1. Fe5Si (Cmmm): PBEsol+DMFT maximum long-time d-shell magnetic moment in the paramagnetic phase 1.962 Bohr magnetons, largest instantaneous d-shell magnetic moment 2.395 Bohr magnetons
2. InRbS2 (R-3m), in the unit cell of RbRhS2: TASK computed VBM–CBM gap 3.62 eV
3. CoAu7Si2 (I4/mmm), on the lattice of CoPt7Si2: MS0 (remark: doubtful) electronic density of states near the Fermi level (within about 0.2 eV) 0.359 states/eV per atom, near-EF spin polarization -13.41 %
4. GaMnCu2 (Fm-3m): MACE-MPA-0 (machine-learned potential) formation energy per atom -0.05 eV atom⁻¹
5. Sc2Pt8Bi (P4/mmm): SevenNet-l3i5 (machine-learned potential) (remark: without LO-TO splitting) highest phonon wavenumber at q = 0 (without LO–TO splitting) 245 1/cm
6. Pd6CoCr (P4/mmm): HSE03 (remark: not the ground state) computed VBM–CBM gap 0.00 eV
7. C6H14N4O6 (P21/c): HSE06+D3 computed lowest direct band-gap energy E_dir 4.761 eV
8. Al7NSb6 (I-4m2): PET-OMat-S (machine-learned potential) formation energy per atom -0.09 eV atom⁻¹
9. Au2Mg3 (R-3m): SevenNet-l3i5 (machine-learned potential) (remark: without LO-TO splitting) highest phonon wavenumber at q = 0 (without LO–TO splitting) 278 1/cm
10. Sn3In3Au4Sb2 (R3m), +1% (0001) biaxial strain: PBEsol electronic density of states near the Fermi level (within about 0.4 eV) 0.433 states/eV per atom, ΔE vs. the undeformed cell 0.483 meV atom⁻¹, average in-plane normal stress (+ tensile, − compressive) 0.231 GPa
11. AlCdZnRh4Ti (P4mm): r²SCAN unit-cell parameter a 4.304 Å, unit-cell parameter c 12.37 Å, density 9.626 g/cm^3, mean nearest-neighbor separation 2.631 Å, shortest center-to-vertex distance in the Ti coordination polyhedron 2.623 Å, distance from titanium to the furthest atom in its first coordination sphere 3.203 Å
12. In4Al8Fe9 (P1): HSE06 electronic density of states near the Fermi level (within about 0.4 eV) 0.224 states/eV per atom, near-EF spin polarization -16.87 %, maximum local spin moment 2.783 Bohr magnetons
13. face-centered cubic argon, -0.8% (111) biaxial strain: HSE06+D3 (remark: doubtful) harmonic mean of the directional hole effective masses 3.403 m0
14. TlY3 (Pm-3m), -0.75% (111) biaxial strain: PBEsol electronic density of states near the Fermi level (within about 0.2 eV) 1.403 states/eV per atom, ⟨vF⟩ 2.413 10⁵ m/s, ΔE vs. the undeformed cell 0.979 meV atom⁻¹, average in-plane normal stress (+ tensile, − compressive) -0.822 GPa
15. PdNi6Sn4 (P3m1): GAM computed VBM–CBM gap 0.00 eV
16. GaPt2Ag2 (Immm): PET-MAD-S 1.6 (machine-learned potential) volume 17.6 Å³ per atom
17. mercury(II) telluride (F-43m), -1% (110) biaxial strain: PET-MAD-S 1.6 (machine-learned potential) ΔE vs. the undeformed cell 0.909 meV atom⁻¹, average in-plane normal stress (+ tensile, − compressive) -0.511 GPa
18. Ga2CaTe4 (P-42m): PET-MAD-S 1.6 (machine-learned potential) formation energy per atom -0.72 eV atom⁻¹
19. MoVTe4 (P-3m1), +1% biaxial strain in the (0001) plane: r2SCAN+rVV10 unit-cell parameter a 3.613 Å, unit-cell parameter c 28.03 Å, density 6.889 g/cm^3, mean nearest-neighbor separation 2.725 Å, shortest center-to-vertex distance in the Mo coordination polyhedron 2.737 Å, distance from molybdenum to the furthest atom in its first coordination sphere 2.738 Å
20. Ce5P4S (Immm): PBEsol electronic density of states near the Fermi level (within about 0.2 eV) 2.592 states/eV per atom, near-EF spin polarization 44.22 %, GH 54.10 GPa, Young's modulus E in the Hill approximation 133.1 GPa, maximum local spin moment 0.402 Bohr magnetons, Poisson's ratio (Voigt–Reuss–Hill average) 0.230
21. WC-type niobium(III) nitride (P-6m2): rMS-RPBEl volume 10.9 Å³ per atom; vs measured: volume 10.44 Å³/atom (diffraction)
22. CrAg2S2F (P-3m1), moments aligned ↑↑↓↓: HSE06 maximum local spin moment 2.974 Bohr magnetons, total energy with respect to the solution started from parallel spins 31.33 meV per Cr atom
23. Ni2Ca2O5 (P4/mmm): r²SCAN density 4.643 g/cm^3, mean nearest-neighbor separation 1.999 Å, unit-cell parameter a 3.668 Å, unit-cell parameter c 7.378 Å, average Ni-site bond length (5 nearest neighbors) 1.857 Å
24. Mn2PdCu3Fe6 (P4/mmm): PBEsol (remark: doubtful) volume 11.3 Å³ per atom
25. Sc3GaAlSb5 (Imm2): PBEsol computed lowest direct band-gap energy E_dir 0.538 eV
26. Al2BiLaO6 (P4/mmm): GW (G₀W₀@HSE06) computed lowest direct band-gap energy E_dir 4.917 eV
27. silicon(IV) selenide (I-42d): rev-vdW-DF2 GH 16.48 GPa, Young's modulus E in the Hill approximation 40.68 GPa, elastic tensor component C11 48.50 GPa, elastic tensor component C12 -0.12 GPa, elastic tensor component C13 26.42 GPa
28. In2Al4As3P3 (P3m1), -0.75% biaxial strain in the (0001) plane: LDA computed VBM–CBM gap 0.72 eV
29. AuPt2Eu6 (P-31m): PET-OMat-S (machine-learned potential) GH 13.72 GPa, Young's modulus E in the Hill approximation 35.73 GPa, elastic tensor component C11 46.98 GPa, elastic tensor component C12 22.82 GPa, elastic tensor component C13 22.53 GPa, elastic tensor component C33 41.58 GPa
30. Pt5Al7 (Amm2): HSE06 formation energy per atom -0.87 eV atom⁻¹
31. Co4HfGe6 (I-42m): vdW-DF2 (remark: doubtful: it includes the strain energy of another functional's geometry) formation energy per atom 0.02 eV atom⁻¹
32. Ru3Co2Al5 (R-3m): OFR2 volume 12.5 Å³ per atom